Simulation summary

Experimentally, unstrained MnGa2Se4 (I-4) has an ordered moment of 4.8 μB (for Mn, neutron powder diffraction at 4.2 and 3 K). Calculations on MnGa$_{2}$Se$_{4}$ (I$\bar{4}$2m) ((001) in-plane biaxial strain of -2.4%, no out-of-plane cell relaxation) with GGA-PBE yield a largest spin moment on one atom of 4.046 μB, an energy relative to the unstrained cell of 9.908 meV/atom and a mean in-plane stress, positive in tension of -2.506 GPa. With HSEsol, we obtain for EuSrAsI (R3m) (+2.25% [1$\bar{1}$00]/[0001] shear strain) a largest spin moment on one atom of 6.731 μB. Calculations on NaNiCrF6 (P42nm) with PBE+U yield a largest spin moment on one atom of 2.940 μB. Calculations on YCo$_{4}$Ni$_{2}$Ga$_{6}$ (Immm) with GGA-PBE yield a largest spin moment on one atom of 0.120 μB.